DFT results

Compound; Symmetry; System; Theory; Remark; Maximum local spin moment [μ_B]; experimental value
CaMn₂Bi₂; P3̄m1; -; rMS-RPBEl; -; 4.232; ordered moment = 3.85 μB (for Mn, at 5 K, by neutron diffraction, on a powder)
CoNiCu₃Al₅; P4mm; (110) surface plane, thickness t = 6.2 Å; HSEsol; -; 1.649; -
MnI₄; P1̄; -; r2SCAN+rVV10; doubtful: the moment doesn't fit the electron count, so bands are partly filled on this k-mesh; 3.775; -
BeLa₃CrS₇; P6₃; -; TM; not the ground state; 2.839; -